Calculated properties

r2SCAN run on InAlFe₃Si₃ (P-1, #2), ε_biax = +2% in the (001) plane finished: volume = 13.2 Å³ per atom
TM run on hcp Nb (P63/mmc) finished: volume = 18.3 Å³ per atom [experiment: Nb (Im-3m): volume = 17.98 Å³/atom (diffraction)]
rev-vdW-DF2 run on Ta₂Ti₂S₅Se₃ (P3m1, #156), under an applied pressure of 3 GPa finished: volume = 18.8 Å³ per atom
PBEsol run on Ni2GeS4 (Fd-3m), +1.5% biaxial strain in the (001) plane finished: volume = 16.4 Å³ per atom
SevenNet-0 (machine-learned potential) run on Pt₆CoFe (I4/mmm, #139) finished: volume = 14.6 Å³ per atom
PET-OMat-S+D3(BJ) (machine-learned potential) run on MoMg₂O₄ (C2/c, #15) finished: volume = 16.3 Å³ per atom
LDA run on VBaNaF₆ (P312, #149), ε_biax = +1% in the (0001) plane finished: volume = 15.2 Å³ per atom
PET-OMat-S (machine-learned potential) run on CoZr₃Si₃ (C2/m, #12) finished: volume = 16.5 Å³ per atom
PBEsol run on CeLi₂N₂ (P-3m1, #164) finished: volume = 11.8 Å³ per atom
PBEsol run on CoRuLaSi₂ (I-4m2, #119) finished: volume = 16.5 Å³ per atom
MEAM (force field) run on Cu₃Pt (Pmm2, #25) (remark: doubtful: it relaxed to a cell whose proportions differ from the given one's by over 8%) finished: volume = 12.8 Å³ per atom
HSE06 run on Pt₇LuCa₂P₃ (I-4m2, #119) finished: volume = 17.3 Å³ per atom